Compound  Symmetry  Case  Theory  Remark  Result  measured
HfTa2Nb4N7  Cm  -  GGA-PBE  -  DOS within ~0.4 eV of E$_F$ 0.366 states/eV per atom  -
cubic ScN  -  -  HSEsol  -  computed direct gap E$_g$,dir 1.948 eV  smallest direct gap = 2.1 eV (rock-salt)
BaPbAsI  Pmm2  -  HSE06@PBE  -  computed direct gap E$_g$,dir 1.388 eV  -
In$_8$P$_3$As$_5$  Pm  ordering with Pm symmetry, 50% of pairs unlike  LDA  doubtful: it includes the strain energy of another functional's geometry  ΔH$_f$ -0.2 eV atom⁻¹  -
SrAl$_2$Si$_2$  P$\bar{3}$m1  -3% equibiaxial strain in (0001)  PBE+D3(BJ)  -  DOS within ~0.2 eV of E$_F$ 0.108 states/eV per atom  -
WCrAl$_{10}$  P312  -  SevenNet-l3i5 (machine-learned potential)  -  isotropic shear modulus μ (Hill approximation) 38.26 GPa; Hill-averaged Young's modulus 103.5 GPa; c$_{11}$ 163.4 GPa; c$_{12}$ 96.86 GPa; c$_{13}$ 87.96 GPa; c$_{33}$ 181.7 GPa  -
Gd$_3$Mn$_2$C$_6$  P6$_3$/m  -  PBE+U  -  a-axis lattice constant 8.160 Å; length of lattice vector c 5.051 Å  a = 8.15 Å (single crystal, single-crystal X-ray diffraction)
CaYScTe$_2$Se$_2$  P2/m  -  GGA-PBEsol  -  hole conductivity effective mass (directional harmonic mean) 0.264 m_0  -
Li$_2$NbOsN$_6$  R$\bar{3}$  -  GGA-PBE  -  DOS within ~0.2 eV of E$_F$ 0.576 states/eV per atom  -
4H-BaMnO$_3$  -  +3% equibiaxial strain in (11$\bar{2}$0)  GGA-PBEsol  not the ground state  a-axis lattice constant 5.719 Å; length of lattice vector c 9.459 Å; crystal density 6.103 g/cm3; average distance from each atom to its closest neighbor 2.095 Å; minimum first-shell coordination distance d$_{min}$ of Mn 1.911 Å; longest Mn bond length in the first coordination shell 1.983 Å  unstrained BaMnO3 (4H hexagonal, P63/mmc): a = 5.683, c = 9.356 Å (powder, X-ray diffraction); unstrained BaMnO3 (β, hexagonal, P63/mmc): density = 6.11 g/cm³ (X-ray density)
Ni4MgSi  P-6m2  at 10 GPa  PET-MAD-S 1.6 (machine-learned potential)  -  mean atomic volume 11 Å3/atom  -
Ir$_3$Al  Pm$\bar{3}$m  in the unit cell of Ir$_3$In  AM05  without LO-TO splitting  highest optical phonon frequency at Γ 210 1/cm  -
AgAsCl$_4$  P$\bar{1}$  -  vdW-DF-C09  without LO-TO splitting  highest optical phonon frequency at Γ 264 1/cm  -
TaNbRu$_2$  P4mm  -  r2SCAN+D3(BJ)-ATM  -  DOS within ~0.4 eV of E$_F$ 0.758 states/eV per atom  -
TlInBi$_2$  P4/mmm  -  GGA-PBE  -  mean atomic volume 31 Å3/atom  -
galena (PbS)  Fm$\bar{3}$m  -  LDA  -  mean atomic volume 24 Å3/atom  volume = 25.86 Å³/atom (120 K, diffraction)
Ba$_2$RuTaO$_6$  P4/mmm  -  HSEsol  -  computed bandgap energy 0.0 eV  -
ScGaAlN$_3$  P3m1  -  GGA-PBEsol  -  computed direct gap E$_g$,dir 2.041 eV  -
body-centered cubic K  -  -  GGA-PBE  doubtful  mean atomic volume 72 Å3/atom  volume = 75.62 Å³/atom (diffraction)
Cd2SeTe  P-4m2  -  GGA-PBEsol  -  crystal density 5.749 g/cm3; average distance from each atom to its closest neighbor 2.695 Å; a-axis lattice constant 4.459 Å; length of lattice vector c 6.268 Å; minimum Cd–neighbor distance d$_{min}$ 2.664 Å  -
GeSiN$_2$O  Cc  -  GLLB-SC  doubtful  hole conductivity effective mass (directional harmonic mean) 4.934 m_0  -
WPCl  P$\bar{6}$m2  -  LDA  -  DOS within ~0.2 eV of E$_F$ 0.624 states/eV per atom  -
Ca$_4$CBr$_4$  I4/mmm  -  PBE0@PBE  -  computed bandgap energy 1.6 eV  -
MgZnSSe  P3m1  +1.5% equibiaxial strain in (0001)  TASK  -  hole conductivity effective mass (directional harmonic mean) 0.681 m_0  -